[DFT-HSE06] Ca4IrO6 (R-3c): calculated direct gap E_g^dir = 1.34 eV
[DFT-HSE06] ZnMgSeS (P3m1, No. 156): calculated direct gap E_g^dir = 3.05 eV, theoretical density = 3.62 g cm⁻³, formation energy with respect to competing phases = 19 meV per atom
[DFT-HSE06] Ge5F12 (P2_1/c, No. 14): calculated direct gap E_g^dir = 5.89 eV, calculated band gap in the presence of spin-orbit coupling = 5.83 eV
[DFT-HSE06] Tb2CaSe4 (P2/m, No. 10) (remark: 4f levels left out): calculated direct gap E_g^dir = 1.84 eV
[HSE06+D3] potassium phosphide (P6_3/mmc, No. 194): calculated direct gap E_g^dir = 1.10 eV, theoretical density = 1.91 g cm⁻³, formation energy with respect to competing phases = -47 meV per atom
[DFT-HSE06] CdAg6Br8 (Fm-3m, No. 225): calculated direct gap E_g^dir = 2.14 eV
[DFT-HSE06] BaAl2O7B2 (R32, No. 155): calculated direct gap E_g^dir = 6.42 eV, calculated band gap in the presence of spin-orbit coupling = 6.38 eV; vs measured: optical gap = 6.19 eV
[DFT-HSE06] Ga2CuAsTe2 (Cc, No. 9): calculated direct gap E_g^dir = 1.07 eV, calculated band gap in the presence of spin-orbit coupling = 0.88 eV, theoretical density = 5.66 g cm⁻³, formation energy with respect to competing phases = 36 meV per atom
[DFT-HSE06] BeZnSi2P4 (I-4): calculated direct gap E_g^dir = 1.97 eV, theoretical density = 2.97 g cm⁻³, formation energy with respect to competing phases = 14 meV per atom
[DFT-r2SCAN] ordered In0.2Al0.8Sb (Imm2, No. 44): calculated direct gap E_g^dir = 1.42 eV, calculated band gap in the presence of spin-orbit coupling = 1.16 eV
[DFT-HSE06] Hf4CaN6 (Cmcm, No. 63): calculated direct gap E_g^dir = 1.54 eV, calculated band gap in the presence of spin-orbit coupling = 1.54 eV
[r2SCAN+rVV10] Ga2Ag2Te3S (C2, No. 5): calculated direct gap E_g^dir = 0.94 eV